1. dimagnesium silicide (Fm-3m), at 1.5 GPa: DFT-r2SCAN calculated lowest direct band-gap energy E_dir 2.497 eV [expt.: Mg2Si (Fm-3m) at ambient pressure: smallest direct gap 2.17 eV (roughly, at 77 K, by reflectivity)]